r²SCAN+rVV10 predicts that monoclinic Mg3Sc2Co2 [#10] has an average volume per atom of 18.9 Å3/atom.
hybrid DFT (HSE06) predicts that Hg incorporated on the Al sublattice in monoclinic ScInAl2N4 [#12] (1 of 8 replaced) has a substitution energy E_sub of 7.88 eV.
PET-OMAD-S (machine-learned potential) gives orthorhombic CaAg2GeS4 [#23] an average volume per atom of 21.0 Å3/atom.
PBEsol+DMFT gives a (0001) film of RhPd (film thickness ca. 9 Å, {0001} surface in the underlying hexagonal setting) a largest persistent d-electron local moment in the paramagnet of 0.223 Bohr magnetons, a maximum short-time (τ = 0) d-shell moment of 1.333 Bohr magnetons and a quasiparticle mass enhancement factor m*/mb of 1.260.
DFT (r2SCAN) gives the (11-20) surface of MgPb2S2Se [P3m1] (8.1 Å film) an EA of 3.08 eV.
DFT (r2SCAN) gives a (010) slab of orthorhombic TaRh2 [#65] (17.9 Å thick film) a nearest-neighbor distance averaged over all atoms of 2.682 angstrom, a distance between the top and bottom atomic planes of the slab of 15.91 angstrom and a smallest interatomic separation of 2.630 angstrom.
OFR2 gives a neutral C interstitial in tetragonal Hf2SnSb3 [#115] (24-atom simulation cell) an electronic density of states near the Fermi level (within about 0.4 eV) of 0.310 states/eV per atom.
CAM-B3LYP predicts that monoclinic La2MnNiO6 has a calculated max. energy gap near EF of 5.904 eV, a calculated highest occupied to lowest unoccupied eigenvalue gap of 5.904 eV and a maximum spin magnetic moment on a single atom of 2.782 Bohr magnetons. In the lab, it shows a band gap of 1.4 eV. In the lab, La2MnNiO6 (double perovskite) shows an ordered moment of 3 μB (ceramic, for Mn, neutron diffraction).
DFT (r2SCAN) predicts that Sr substituting for K in K2CdO2 [Pbcn] (1 in 16) has a substitution energy E_sub of -1.23 eV.
hybrid DFT (HSE06) predicts that Br incorporated on the S sublattice (site 2 of 3) in hexagonal BeY3CrS7 [#173] (1 of 14 replaced) (remark: not the ground state; doubtful) has a calculated max. energy gap near EF of 1.689 eV.
DFT (PBEsol) predicts that orthorhombic K2AuCoO4 [#38] has an average volume per atom of 18.4 Å3/atom.
DFT (PBEsol) predicts that a (100) film of Ru4Ir4Co (film thickness ~8 Å, plane indexed on the ordered lattice, Pt replacing the outermost Ir atoms) has a nearest-neighbor distance averaged over all atoms of 2.577 angstrom, a distance between the outermost atomic planes of 6.528 angstrom and a shortest interatomic distance between a substituted site and the remainder of the film of 2.604 angstrom.
DFT (r2SCAN) gives a neutral Nb-on-Na antisite defect in cubic Na3NbSe4 [#217] (32-atom simulation cell) a total spin moment per cell of 2 Bohr magnetons and a maximum spin magnetic moment on a single atom of 1.204 Bohr magnetons.
r²SCAN+rVV10 gives a (100) slab of tetragonal Zr2N2O [#139] (12.0 Å thick film) a calculated Eg of 2.39 eV.
DFT (PBEsol) predicts that a (010) slab of monoclinic Bi2Te2Se [#11] (8.7 Å thick film) (remark: doubtful: the cells may differ in a second way, such as a distortion that only some of them made, so their differences needn't come from the stated change) has an E_vac − E_VBM of 5.32 eV.
hybrid DFT (HSE06) gives a (101) slab of tetragonal MoCuAl4 [#123] (13.5 Å thick film) (remark: doubtful: the cells may differ in a second way, such as a distortion that only some of them made, so their differences needn't come from the stated change) a work function Φ of 4.13 eV.
DFT (PBEsol) gives a (10-11) slab of rhombohedral Y2Se3 [#167] (5.9 Å thick film) an EA of 3.87 eV.
DFT (PBEsol) predicts that a neutral Pt vacancy defect in monoclinic Ir3PtGe4 [#6] (vs. pure elements, 32 atoms/cell) has an energy of formation of 1.53 eV.
PET-OMat-S (machine-learned potential) gives Ga incorporated on the Si sublattice (3-fold site) in trigonal Yb3Si5 [#157] (1 of 15 replaced) a substitution energy E_sub of 0.04 eV.
HSE12s+SOC gives orthorhombic LaAl2Sn2 [#69] a calculated Eg of 0.00 eV.
r²SCAN+D3(BJ)+SOC gives monoclinic Rh7In3 [#12] (remark: doubtful: it includes the strain energy of another functional's geometry) an enthalpy of formation of -0.23 eV per atom.
mBEEF gives Pb incorporated on the In sublattice in monoclinic Ba2In2O5 [#12] (1 of 8 replaced) (remark: doubtful: it includes the strain energy of another functional's geometry) a substitution energy E_sub of 2.06 eV.
DFT (PBEsol) gives Co incorporated on the Ru sublattice in tetragonal Ru2PtGa3 [#123] (1 of 8 replaced) (remark: doubtful) a substitution energy E_sub of 0.16 eV.
PET-MAD-S 1.6 (machine-learned potential) gives monoclinic Ga3PAsSb [#8] a bulk modulus B0 of 62 GPa.
DFT (PBEsol) gives Cd2MnHgTe4 [Pmm2] a calculated max. energy gap near EF of 0.525 eV and a calculated highest occupied to lowest unoccupied eigenvalue gap of 0.525 eV.
hybrid DFT (HSE06) gives tetragonal Ti3RhZn2 [#99] a calculated Eg of 0.00 eV.
OFR2 predicts that tetragonal Zn2GeSiP4 [#82] has a calculated max. energy gap near EF of 1.262 eV and a calculated highest occupied to lowest unoccupied eigenvalue gap of 1.262 eV.
hybrid DFT (HSE06) predicts that As incorporated on the O sublattice (4-fold site) in rhombohedral Bi3InO6 [#148] (1 of 24 replaced) has a calculated max. energy gap near EF of 1.293 eV, a calculated highest occupied to lowest unoccupied eigenvalue gap of 1.203 eV, a total spin moment per cell of 1 Bohr magnetons and a maximum spin magnetic moment on a single atom of 0.401 Bohr magnetons.
DFT (LDA) predicts that a (111) film of PrSn3 (≈8-Å-thick layer) has a magnetic moment per atom of 0.57 μB/atom.
hybrid DFT (HSE06) predicts that a neutral Cd-on-Te antisite defect (site 1 of 6) in monoclinic Cd3Hg2ZnTe6 [#6] (24-atom simulation cell) has a calculated max. energy gap near EF of 0.501 eV and a calculated highest occupied to lowest unoccupied eigenvalue gap of 0.501 eV.
hybrid DFT (HSE06) predicts that the (10-10) surface of Zr2Fe3Si [P63/mmc] (12.8 Å film) has an electronic density of states near the Fermi level (within about 0.2 eV) of 0.327 states/eV per atom, a spin polarization near the Fermi level of -9.81 % and a maximum spin magnetic moment on a single atom of 3.236 Bohr magnetons.
hybrid DFT (HSE06) predicts that a (111) film of Pd2Ni6N (film thickness ~8 Å, plane indexed on the ordered lattice) has a calculated Eg of 0.00 eV.